Calculated properties

Crystal & Space group & Method & Band gap by QSGW with the vertex [eV] & Least direct gap by QSGW with the vertex [eV] & expt. \\
\hline
Li2CaO2 & P-3m1, No. 164 & QSGW with the vertex & 8.44 & 8.44 & - \\
calcite-type InBO3 & R-3c & QSGW with the vertex & 6.47 & 6.99 & band gap = 5.4 eV (powder) \\
K4TiSiAs4 & I222 & QSGW with the vertex & 1.56 & 1.57 & - \\
SbSe2 & C2/m, No. 12 & QSGW with the vertex & 1.23 & 1.34 & - \\